Simulation summary

We ran LDA on MoNbCSi [No. 160] (remark: doubtful: it includes the strain energy of another functional's geometry) and found that its E_f is -0.29 eV/atom.

When InYN2 [No. 166] is calculated with r²SCAN, the ΔE relative to the P-3m1 configuration is -15.28 meV atom⁻¹.

When CaMgSi (Pnma) is measured, a = 7.482, b = 4.432, c = 8.313 Å (on the paper's own axes). We ran GGA-PBEsol on CaMgSi [Pnma] (-2.25% biaxial strain in the (001) plane) and found that its cell parameter a is 7.224 Å, its cell length b is 4.307 Å, its c lattice constant is 8.350 Å, its density is 2.364 g/cm3, its average nearest-neighbor distance is 2.814 Å and its shortest Ca nearest-neighbour distance is 3.038 Å.

We ran GGA-PBE on Co2Ni2GeSi3 [Pm] (+3% biaxial strain in the (001) plane) and found that its calculated Eg is 0.00 eV.